We ran GGA-PBE on MoSi (P2₁3, No. 198) and found that its cell volume per atom is 14.5 A^3/atom.
We ran PET-OMat-S (machine-learned potential) on AlGa₂AsSb₂ (P3m1, No. 156) and found that its cell volume per atom is 28.0 A^3/atom.
We ran GGA-PBEsol on TiSc₂SiO₇ (Cm, No. 8) and found that its cell volume per atom is 12.2 A^3/atom.
Experiment gives InN (P63mc) a volume of 15.39 Å³/atom (diffraction). When wurtzite InN is calculated with GGA-PBEsol, the cell volume per atom is 15.5 A^3/atom.
When ThHfSi₂O₈ (I4̄m2, No. 119) is calculated with MACE-MPA-0 (machine-learned potential), the cell volume per atom is 12.4 A^3/atom.
When GaP (F-43m) is measured, the volume is 20.24 Å³/atom (diffraction). We ran PW91 on wurtzite GaP (P63mc) and found that its cell volume per atom is 21.2 A^3/atom.
When TaTiGe₂Si₂ (F222, No. 22) is calculated with GGA-PBEsol, the cell volume per atom is 14.9 A^3/atom.
We ran GGA-PBEsol on Re₄TiZr (P6₃mc, No. 186) and found that its cell volume per atom is 16.5 A^3/atom.
Measurements on Mo (Im-3m) find a volume of 15.59 Å³/atom (diffraction). When bcc Mo is calculated with r2SCAN meta-GGA, the cell volume per atom is 15.6 A^3/atom.
As measured, LuS (Fm-3m) has a volume of 19.12 Å³/atom (diffraction). We ran MACE-MPA-0 (machine-learned potential) on rock-salt LuS (Fm3̄m, No. 225) and found that its cell volume per atom is 19.7 A^3/atom.
When Ti₂N₂FBr (Pmm2, No. 25) is calculated with LDA+U, the cell volume per atom is 14.3 A^3/atom.
We ran GGA-PBE on In6C3Te2S (Cm) and found that its cell volume per atom is 24.4 A^3/atom.
When In2TaVO8 (Amm2) is calculated with GGA-PBEsol, the cell volume per atom is 14.2 A^3/atom.
Measurements on Nb3Pb (Pm-3n) find a volume of 18.96 Å³/atom (diffraction). We ran rev-vdW-DF2 on A15 Nb3Pb (Pm-3n) and found that its cell volume per atom is 19.6 A^3/atom.
We ran GGA-PBE on CuAu₂Pt₃ (C2/m, No. 12) and found that its cell volume per atom is 15.8 A^3/atom.
When ZnSiN₂ (R3̄m, No. 166) is calculated with MACE-MPA-0 (machine-learned potential), the cell volume per atom is 8.9 A^3/atom.
When InAl₃N₄ (P4̄3m, No. 215) is calculated with PET-OMat-S+D3(BJ) (machine-learned potential), the cell volume per atom is 11.6 A^3/atom.
When MgCdSn2O6 (Pmc21) is calculated with SevenNet-0 (machine-learned potential), the cell volume per atom is 12.1 A^3/atom.
We ran r2SCAN meta-GGA on Cd2Zn4S3Te2Se (Cm) and found that its cell volume per atom is 24.9 A^3/atom.
When GeP (C2/m) is measured, the volume is 20.75 Å³/atom (90 K, diffraction). We ran PBE+D3(BJ) on GeP (C2/m, No. 12) and found that its cell volume per atom is 19.7 A^3/atom.
When NbTaC₂ (R3̄m, No. 166) is calculated with PET-MAD-S 1.6 (machine-learned potential), the cell volume per atom is 11.2 A^3/atom.
When ScGaO3 (R3c) is calculated with r2SCAN meta-GGA, the cell volume per atom is 10.6 A^3/atom.
When SnSiO₄ (P4̄2₁m, No. 113) is calculated with PET-MAD-S 1.6 (machine-learned potential), the cell volume per atom is 9.8 A^3/atom.
We ran GGA-PBEsol on PtAg3 (Pm-3m) and found that its cell volume per atom is 16.1 A^3/atom.
We ran GGA-PBEsol on SnMn₃ (P6₃/mmc, No. 194) and found that its cell volume per atom is 13.2 A^3/atom.
Experiment gives InAgSe2 (I-42d) a volume of 27.00 Å³/atom (diffraction). We ran GGA-PBEsol on CuAu-ordered InAgSe₂ (P4̄m2, No. 115) and found that its cell volume per atom is 27.3 A^3/atom.
When FeTeS (Pmn21) is calculated with AM05, the cell volume per atom is 16.8 A^3/atom.
We ran MACE-MPA-0 (machine-learned potential) on Ta₂N (I4₁/amd, No. 141) (remark: doubtful: it relaxed to a cell whose proportions differ from the given one's by over 8%) and found that its cell volume per atom is 13.3 A^3/atom.
We ran MACE-MPA-0 (machine-learned potential) on Sn5Pb3S2Se2Te4 (P1) and found that its cell volume per atom is 31.0 A^3/atom.
We ran SevenNet-l3i5 (machine-learned potential) on NiPtGe₂ (Pmn2₁, No. 31) and found that its cell volume per atom is 15.2 A^3/atom.
We ran PET-OMAD-S+D3(BJ) (machine-learned potential) on Ga₅As₄Sb (Cm, No. 8) and found that its cell volume per atom is 23.0 A^3/atom.
When CuPt-ordered GaInSb₂ is calculated with PET-OMat-S (machine-learned potential), the cell volume per atom is 33.3 A^3/atom.